First-principles data

ZrCuGe (space group Pnma) by GGA-PBEsol → K_0 150 GPa
cubic YTa₂₆C₂₇ (space group Fm3̄m) by r²SCAN → computed electronic band gap 0.00 eV
tetragonal ordered PbZr₀.₇₅Ti₀.₂₅O₃ (space group I4mm), H interstitial by derived from the study of a defect (r2SCAN, against HSE06's band edges), and from the study of self-trapping (r2SCAN, with the carrier's self-interaction removed) → reaction energy for replacement of a hole by a proton -1.22 eV
trigonal La₃CrRu₉Rh₂As₃₆ (space group P3̄) by r²SCAN → density ρ 7.56 g/cm^3, energy above the convex hull of competing phases 1 meV per atom, crystal binding energy relative to isolated atoms 4.23 eV per atom, density of states at the Fermi energy 0.04 per eV per atom
tetragonal zirconium (space group I4/mcm) by r²SCAN → computed electronic band gap 0.00 eV [observed: Zr (P63/mmc): band gap 0 eV (a metal, no gap)]
WMo2Se2S12 (space group P312) by HSE06+D3 → net spin moment 0.00 μ_B/atom
BaCN2 (space group Pa-3) by r2SCAN+rVV10 → net spin moment 0.00 μ_B/atom
orthorhombic ScTi₂Ru₃ (space group Cmmm) by r²SCAN → K_0 202 GPa
trigonal RbSrBiF₆ (space group P3m1) by a learned potential, on a structure that the potential relaxed and DFT didn't → volume after relaxation with a machine-learning interatomic potential instead of DFT 17.54 A^3/atom, energy of formation ΔE_f from a machine-learned interatomic potential at the geometry optimized with that potential rather than DFT -3.090 eV per atom, energy relative to competing phases from a machine-learning potential, on a geometry optimized with the potential but not with DFT 77 meV per atom
Sc4Zr3O12 (space group R3) by HSE → net spin moment 0.00 μ_B/atom
monoclinic Li₂Nb₄O₁₁ (space group C2/c) by HSE → formation energy -2.66 eV per atom
Ge2TeSe (space group C2/m) by r2SCAN+rVV10 → formation energy -0.15 eV per atom
monoclinic niobium oxide phosphate (space group P2₁/c) by r²SCAN → formation energy -2.69 eV per atom
orthorhombic ordered Hg₀.₂₅Cd₀.₇₅O (space group Pmn2₁) by r²SCAN → formation energy -0.94 eV per atom
triclinic NiV₉O₁₅ (space group P1̄) by r²SCAN → computed electronic band gap 0.00 eV
Ca4YO5 (space group I4/mmm) by r²SCAN → net spin moment 0.00 μ_B/atom
triclinic U₂B₂O₈(SeO₃) (space group P1̄) by HSE → computed min. direct gap 3.62 eV, computed E_g (with SOC) 3.25 eV
hexagonal CuMo₂N₃ (space group P6̄m2), compare: mixture by RPBE against the same mixture relaxed again → RPBE energy relative to the mixture of competing phases 66 meV per atom
hexagonal Sc₃Zr₂Bi₃ (space group P6₃/mcm), (112̄2) surface plane by r2SCAN+rVV10 → E_surf 1.27 J/m2
lakargiite (calcium zirconium trioxide) by DD-RSH-CAM with spin-orbit coupling → computed electronic band gap 6.96 eV
SrLa2WO7 (space group Cmcm) by HSE → computed electronic band gap 3.00 eV
tetragonal Al₄BiSb₃ (space group I4̄2m), (116) surface plane by r²SCAN → E_surf 0.70 J/m2
orthorhombic Cs₂NaGaAs₂ (space group Ibam) by HSE06+D3 → computed min. direct gap 2.06 eV, computed E_g (with SOC) 1.88 eV, density ρ 4.85 g/cm^3, energy above the convex hull of competing phases -77 meV per atom
VSbO5 (space group Pnma) by r2SCAN+U → computed electronic band gap 2.48 eV
monoclinic ordered In₀.₂Al₀.₈N (space group P2₁) by HSE → formation energy -1.18 eV per atom
Ba3LaRu2O9 (space group P63/mmc) by r²SCAN → density ρ 6.40 g/cm^3, energy above the convex hull of competing phases -2 meV per atom, crystal binding energy relative to isolated atoms 5.66 eV per atom
orthorhombic lithium indium ditelluride (space group Pna2₁), (010) surface plane, alternate slab termination by r²SCAN → E_surf 0.31 J/m2
cubic Cr₂Al₃SiC (space group Fd3̄m) by GGA-PBEsol → volume per atom 12.6 A^3/atom
tetragonal Hf₂TiOs₂Au₂ (space group I4/mmm), (001) surface plane by r²SCAN → work function φ 4.45 eV
Rh5Ge3 (space group Pbam), (130) surface by r²SCAN → E_surf 1.72 J/m2
CuMg15Ni16O32 (space group I4/mmm) by HSE (remark: the magnetic order is undecided) → maximum magnetic moment on an individual atom 1.67 μB, magnetization 0.02 T, magnetic energy difference ΔE = E_other − E_FM (lowest-energy other order) -116 meV per magnetic atom
trigonal Pb₂Al₆SnSi₆O₂₄ (space group P3) by r²SCAN → formation energy -2.83 eV per atom